First-principles data

| crystal | symmetry | case | theory | volume [Å³ per atom] | expt. |
|---|---|---|---|---|---|
| PtGeTe3 | R3m | - | r²SCAN+rVV10 | 27 | - |
| Tl2Au4S3 | Pmmn | - | HSE06 hybrid DFT | 26 | volume 23.30 Å³/atom (diffraction) |
| Mn3OsN | Pm-3m | - | r2SCAN meta-GGA | 12 | - |
| MnTeO4 | Cm | - | r2SCAN meta-GGA | 12 | - |
| FeCrO3 | R3c | - | HSE06 hybrid DFT | 10 | - |
| KMn3AsSe2 | Immm | - | r²SCAN+rVV10 | 25 | - |
| K2MoTe4 | I-42m | - | DFT (PBE) | 43 | - |
| tetragonal LiMn2O4 | - | - | r2SCAN meta-GGA | 10 | LiMn2O4 (Fd-3m): volume 10.01 Å³/atom (diffraction) |
| NaVO2 | P63/mmc | - | r2SCAN meta-GGA | 10 | - |
| Y4Bi2Te3 | R-3m | - | r²SCAN+rVV10 | 34 | - |
| Li3Ti4O9 | Amm2 | - | r2SCAN meta-GGA | 10 | - |
| Li2Fe3MoO6 | Cm | - | r²SCAN+U | 10 | - |
| CsAu3O2 | Cmcm | - | r²SCAN+rVV10 | 22 | - |
| Ta5ReRu2Os2 | R-3m | NM calculation | DFT (PBE) | 16 | - |
| K2PtBi | Amm2 | - | r2SCAN meta-GGA | 33 | - |
| Fe2CoB | Pnma | - | r2SCAN meta-GGA | 10 | - |
| CaWO4 | I41/amd | - | HSE06 hybrid DFT | 15 | CaWO4 (I41/a): volume 13.04 Å³/atom (298 K, diffraction) |
| HfPtGe | Pnma | - | r²SCAN+rVV10 | 17 | - |
| P2SeS2 | P43212 | - | r2SCAN meta-GGA | 30 | - |
| δ2-MoN | - | - | DFT (PBE) | 10 | MoN (P63mc): volume 10.01 Å³/atom (diffraction) |
| Eu2SiO4 | P21/m | - | r²SCAN+rVV10 | 14 | Eu2SiO4 (Pnma): volume 14.10 Å³/atom (diffraction) |
| CaAlIrO5 | C2/c | - | r2SCAN meta-GGA | 12 | - |
| Cd2Mn5Fe2S10 | C2 | - | r²SCAN+rVV10 | 22 | - |
| K3Hg2Bi3 | Cmcm | - | r²SCAN+rVV10 | 34 | - |
| LuRu2CP | Cmcm | - | r2SCAN meta-GGA | 14 | - |
| BeMoO4 | P3121 | - | r²SCAN+U | 14 | - |
| CsLi3Cl4 | I-4m2 | - | r2SCAN meta-GGA | 24 | - |
| FeC7I2 | P2 | - | r²SCAN+rVV10 | 19 | - |
| NaAl3Sb2Se2 | P-4m2 | - | r²SCAN+rVV10 | 28 | - |
| AuInPb | R-3m | - | r2SCAN meta-GGA | 26 | - |
| Ca6Lu3Ir | P63/mmc | - | r2SCAN meta-GGA | 36 | - |
| YbMg2B6 | P6/mmm | - | r2SCAN meta-GGA | 10 | - |